Calculated properties

Compound  Space group  Case  Functional  Remark  Result  experimental value
LaAlH6  R-3m  -  r2SCAN  -  formation energy -0.43 eV per atom  -
CaMn₂O₄ marokite  -  -  r²SCAN+U  -  formation energy -2.47 eV per atom  -
AlITe  #14  -  r2SCAN  -  bulk modulus B0 11 GPa  -
Al₂BeN₄Si  #31  -  the RPA on formation and cohesion (on r²SCAN's orbitals)  -  formation energy in the random phase approximation -1.45 eV per atom; RPA cohesive energy 5.60 eV per atom  -
BaAu3Sb  P4/nmm  -  r2SCAN  -  formation energy -0.56 eV per atom  -
Ca₂AuSi₂ (calcium gold silicide)  #71  -  r2SCAN  -  bulk modulus B0 67 GPa  -
Ba₃I₂S₄  #15  -  r²SCAN+rVV10  -  calculated density 4.45 g/cc; energy relative to competing phases -24 meV atom⁻¹; crystal binding energy relative to isolated atoms 4.29 eV per atom  -
CuCo2S4  Fd-3m  -  the RPA on a reaction (on r²SCAN's orbitals)  -  RPA average voltage vs. Li down to 0.05 V 1.92 V  -
K2NiF4-type Ca₂GeO₄  -  -  r2SCAN  -  volume per atom 11.6 Å³ per atom  Ca2GeO4 (Pnma): volume 14.46 Å³/atom (295 K, diffraction)
Ca₃Al₂O₆ (calcium aluminum oxide)  #139  -  diffusion Monte Carlo on cohesion (with LDA's fixed nodes, against r²SCAN)  -  change in cohesive energy on going from DFT to diffusion QMC -0.11 eV per atom  -
Bi₂S₂Se  #62  (100) surface plane  r²SCAN+rVV10  -  surface formation energy 0.29 J/m²  -
NaRh₂O₄ (sodium rhodium oxide)  #227  -  r2SCAN  the magnetic order is undecided  total magnetic moment per atom 0.00 Bohr magnetons per atom  -
ordered Ga₀.₂₅Al₀.₇₅N  #6  -  DD-RSH-CAM with spin-orbit coupling  -  calculated VBM–CBM gap 5.69 eV  Ga0.25Al0.75N (alloy, P63mc): band gap 5.2 eV (film, doped, 295 K, photoluminescence)
Zr₂GaN (zirconium gallium nitride)  #194  -  r2SCAN  -  formation energy -1.27 eV per atom  -
CoGaGe (cobalt gallium germanide)  #62  -  PBEsol+DMFT at 600 K with a fixed double counting, paramagnetic  -  DMFT spectral gap in the paramagnetic state 0.0 eV; DMFT mass enhancement 1.26; DMFT-calculated electronic heat capacity coefficient per f.u. 6.5 mJ/(mol K²); largest unscreened (instantaneous) local moment along one axis within DMFT 1.36 μB; DMFT long-time local moment along one axis in the paramagnetic state, maximum over sites 0.13 μB  -
ScNi2  Fd-3m  -  r2SCAN  -  formation energy -0.49 eV per atom  formation enthalpy -129 kJ/mol (give or take 0.024, by direct synthesis calorimetry)
layered antiperovskite Br₃Li₇O₂  -  -  HSE06  -  calculated VBM–CBM gap 5.93 eV  -
Ba4S3Cl  Cmmm  -  r2SCAN  -  total magnetic moment per atom 0.00 Bohr magnetons per atom  -
F₆SiSr  #166  -  derived from diffusion Monte Carlo on cohesion (with LDA's fixed nodes) and from the RPA on formation and cohesion (on r²SCAN's orbitals)  -  cohesive-energy deficit in the random-phase approximation (RPA) 0.28 eV per atom  -
Th3P4-type As₄Th₃  -  -  r2SCAN  -  calculated density 9.37 g/cc; energy relative to competing phases -115 meV atom⁻¹; crystal binding energy relative to isolated atoms 5.74 eV per atom  -
Ag2GaBSe4  I-4  (101) surface  r2SCAN  -  surface formation energy 0.29 J/m²  -
Na₂O₇Sb₄  #15  -  diffusion Monte Carlo on cohesion (with LDA's fixed nodes, against r²SCAN)  -  change in cohesive energy on going from DFT to diffusion QMC 0.00 eV per atom  -
AgBi₅S₈ (silver bismuth sulfide)  #216  -  HSE06  -  HSE06 Young's modulus 28 GPa; modulus of rigidity (G) 10 GPa; volumetric elastic modulus 54 GPa; lowest shear modulus over all planes and directions 9.5 GPa; ν_min 0.372  -
Tl₂LaBr₅ (thallium lanthanum bromide)  #62  (101) surface plane  r2SCAN  -  ionization potential (IP) 6.45 eV  -
Sr2Zn3As2O2  I4/mmm  -  HSE06  -  calculated VBM–CBM gap 1.50 eV  -
TlYS₂ (thallium yttrium sulfide)  #166  -  HSE06  -  calculated lowest direct bandgap 3.25 eV; bandgap calculated with spin–orbit coupling (SOC) 1.92 eV  -
BaCdS₂ (barium cadmium sulfide)  #62  -  r²SCAN+rVV10  -  formation energy -1.64 eV per atom  -
Sc₃TaN₄ (scandium tantalum nitride)  #65  -  r2SCAN  -  bulk modulus B0 248 GPa  -
Ge₂Rb₂Se₅  #15  -  r²SCAN+rVV10  -  modulus of rigidity (G) 6 GPa; elastic modulus (E) 16 GPa  -
huntite-type B₄Fe₃LaO₁₂  -  -  r²SCAN+U  -  modulus of rigidity (G) 54 GPa; elastic modulus (E) 147 GPa  -
Zr₃AlO (zirconium aluminum oxide)  #63  (131) surface plane  r2SCAN  -  surface formation energy 1.83 J/m²  -
rock-salt SnTe  Fm-3m  -  r2SCAN  -  bulk modulus B0 44 GPa  bulk modulus 42 GPa (rock-salt)